r²SCAN gives NaPCO (space group R3m) (remark: doubtful) a mean atomic volume of 20.2 Å3/atom.

LDA predicts that rhombohedral sodium hydrogen fluoride (space group R-3m, #166) (under 4 GPa) has a lowest Γ-point phonon frequency excluding acoustic modes (imaginary reported as negative) of 194.5 cm-1.

As measured, WC (P-6m2) at ambient pressure has a resistivity of 19.2 μΩ cm (printed as conductivity). r²SCAN predicts that delta-tungsten monocarbide (under 2.5 GPa) has an electrical resistivity at 300 K of 12.4 μΩ·cm.

PET-OMAD-S (machine-learned potential) gives cubic Li2AgSn (space group F-43m, #216) a bulk elastic modulus of 52 GPa.

revPBE+D3 predicts that tetragonal rutile stannic oxide (remark: doubtful: the gap is so narrow that the bands may be inverted) has a directionally averaged hole effective mass (harmonic mean) of 1.558 m_e.

When Na (Im-3m) is measured, the shear modulus is 2.53 GPa, the Young's modulus is 6.8 GPa (bcc), the C11 is 7.4 GPa (bcc, single crystal, 300 K, adiabatic), the C12 is 6.2 GPa (300 K) and the C44 is 4.2 GPa (bcc). PBEsol predicts that cubic elemental sodium (space group Im-3m, #229) (bcc starting configuration) has a N(E) within ~0.4 eV of EF of 0.455 states/eV per atom, a Voigt–Reuss–Hill shear modulus of 3.07 GPa, a Hill Young's modulus EH of 8.22 GPa, a single-crystal elastic constant C11 of 9.66 GPa, a single-crystal elastic constant C12 of 7.96 GPa and a single-crystal elastic constant C44 of 6.69 GPa.

In experiments on BP (F-43m), the band gap is 2.1 eV. MS2 gives zinc-blende boron monophosphide (space group F-43m, #216) a computed Eg of 1.70 eV.

PBEsol predicts that D022 titanium trialuminide (space group I4/mmm, #139) has an in-plane ρλ product of 13.95 10⁻¹⁶ Ω m² and a ρλ product along [001] of 15.15 10⁻¹⁶ Ω m².

In the lab, unstrained Zr (P63/mmc) shows a volume of 23.28 Å³/atom (diffraction). PBEsol predicts that hexagonal close-packed zirconium (uniaxial strain ε = +2.4% along [11-20]) has a mean atomic volume of 22.6 Å3/atom.

PBEsol predicts that tetragonal RuRhAl2 (space group P4/mmm, #123) (superlattice, 2/2 stacking) has a crystallographic density Dx of 8.148 g/cm³, an average nearest-neighbor distance of 2.558 Å, a unit-cell parameter a of 2.972 Å, a unit cell dimension c of 11.90 Å, a mean interatomic distance between ruthenium and its 8 nearest neighbouring atoms of 2.562 Å and a mean interatomic distance between rhodium and its 8 nearest neighbouring atoms of 2.589 Å.

r²SCAN predicts that rock-salt lutetium monosulfide (space group Fm-3m, #225) has a N(E) within ~0.2 eV of EF of 0.404 states/eV per atom, a mean Fermi speed of 9.638 10⁵ m/s, an intraband plasma frequency ωp (isotropic average) of 7.388 eV and a ⟨ρλ⟩ (orientational average) of 9.355 10⁻¹⁶ Ω m².

r²SCAN gives tetragonal ordered K0.5Li0.5Br (space group P4/mmm, #123) (remark: doubtful: the cell and its end members may not have kept one structure) a ΔE_mix vs. Fm-3m LiBr and Fm-3m KBr of 134.5 meV/atom.

PBEsol predicts that hexagonal Mo2CAl (space group P-6m2, #187) has a lowest Γ-point phonon frequency excluding acoustic modes (imaginary reported as negative) of 184.6 cm-1, a basal-plane ρe-ph at 300 K of 18.80 μΩ·cm, an e-ph resistivity at 300 K (I ∥ c) of 88.20 μΩ·cm, an electron-phonon coupling strength λ of 0.486 and an electron MFP at 300 K of 4.674 nm.

In the lab, Ir (Fm-3m) at ambient pressure shows a volume of 14.15 Å³/atom (diffraction). r²SCAN gives fcc Ir (space group Fm-3m) (at 8 GPa) a mean atomic volume of 14.0 Å3/atom.

PBEsol gives Li2CGe (space group P63/mmc) (remark: doubtful) a N(E) within ~0.2 eV of EF of 0.376 states/eV per atom.

PBEsol gives CuRu3Al2 (space group P-3m1) a lowest Γ-point phonon frequency excluding acoustic modes (imaginary reported as negative) of 132.4 cm-1, a basal-plane ρe-ph at 300 K of 24.47 μΩ·cm, an e-ph resistivity at 300 K (I ∥ c) of 32.92 μΩ·cm, an electron-phonon coupling strength λ of 0.503 and an electron MFP at 300 K of 3.278 nm.

In the lab, Cd (P63/mmc) at ambient pressure shows a bulk modulus of 46 GPa. PBEsol predicts that hcp cadmium metal (space group P63/mmc, #194) (under 3 GPa) has a bulk elastic modulus of 73 GPa.

PET-OMAD-S (machine-learned potential) gives MoW3 (space group Fm-3m) a mean atomic volume of 15.6 Å3/atom.

PBEsol gives Al2PSb (space group P-4m2) a directionally averaged hole effective mass (harmonic mean) of 0.234 m_e, a Voigt–Reuss–Hill shear modulus of 35.65 GPa, a Hill Young's modulus EH of 90.91 GPa, a single-crystal elastic constant C11 of 123.1 GPa and a single-crystal elastic constant C12 of 28.86 GPa.

PBEsol gives trigonal ScInGaN3 (space group P3m1, #156) (remark: without LO-TO splitting) a highest-frequency Γ mode without LO–TO splitting of 619 cm-1.

PBEsol predicts that cubic LiCu2Al (space group Fm-3m, #225) has a mean atomic volume of 12.3 Å3/atom.

PBEsol predicts that fluorite-type PtAl2 (space group Fm-3m) (+0.8% biaxial strain in the (110) plane) has an electron-phonon coupling strength λ of 0.407 and an electron MFP at 300 K of 13.31 nm.

PET-OMAD-S (machine-learned potential) predicts that rock-salt hafnium monocarbide (space group Fm-3m, #225) (uniaxial strain ε = +3% along [001]) (remark: without LO-TO splitting) has a highest-frequency Γ mode without LO–TO splitting of 413 cm-1.

PET-OMat-S (machine-learned potential) predicts that HfWC (space group P3m1) has a Voigt–Reuss–Hill shear modulus of 106.3 GPa, a Hill Young's modulus EH of 274.6 GPa, a single-crystal elastic constant C11 of 399.2 GPa, a single-crystal elastic constant C12 of 117.8 GPa, a single-crystal elastic constant C13 of 135.9 GPa and a single-crystal elastic constant C33 of 396.7 GPa.

r²SCAN predicts that LuCdGe (space group P63mc) (remark: doubtful: it includes the strain energy of another functional's geometry) has a ΔHf of -0.38 eV per atom.

In experiments on unstrained Ag (Fm-3m), the volume is 17.05 Å³/atom (293 K, diffraction). WC gives Ag (space group Fm-3m) (-3% biaxial strain in the (001) plane) a mean atomic volume of 16.7 Å3/atom.

PBE gives hexagonal ordered Si0.5Sn0.5 (space group P-6m2, #187) (+0.75% isotropic strain within the (0001) plane) a mean atomic volume of 28.6 Å3/atom.

PET-MAD-S 1.6 (machine-learned potential) predicts that trigonal GaAl2NP2 (space group P3m1, #156) (-0.75% isotropic strain within the (0001) plane) has a mean atomic volume of 16.7 Å3/atom.

PBEsol predicts that tetragonal ordered Ge0.5Si0.5O2 (space group I-4, #82) has an electron band mass of 0.55 m_e.

PBEsol predicts that trigonal Ti2NbCN2 (space group P3m1, #156) has a crystallographic density Dx of 6.388 g/cm³, an average nearest-neighbor distance of 2.124 Å, a unit-cell parameter a of 3.037 Å, a unit cell dimension c of 7.442 Å and a mean Nb-site bond distance (CN = 6) of 2.194 Å.

In experiments on AlN (P63mc), the C33 is 389 GPa, the C44 is 124.6 GPa (single crystal, 300 K), the Poisson's ratio is 0.26, the longitudinal speed of sound is 10.4 km/s, the transverse speed of sound is 6.27 km/s (typical polycrystalline ceramic, density 3.23 g/cm3) and the Debye temperature is 1150 K (wurtzite). PBEsol predicts that w-aluminium nitride has a single-crystal elastic constant C33 of 355.7 GPa, a single-crystal elastic constant C44 of 111.9 GPa, a ν_VRH of 0.253, a longitudinal acoustic velocity (polycrystalline average) of 10.55 km s⁻¹, a speed of sound (shear waves, polycrystal) of 6.067 km s⁻¹ and a Debye characteristic temperature from elastic data of 917.3 K.

PBE gives cubic aluminium phosphide an electron band mass of 0.33 m_e.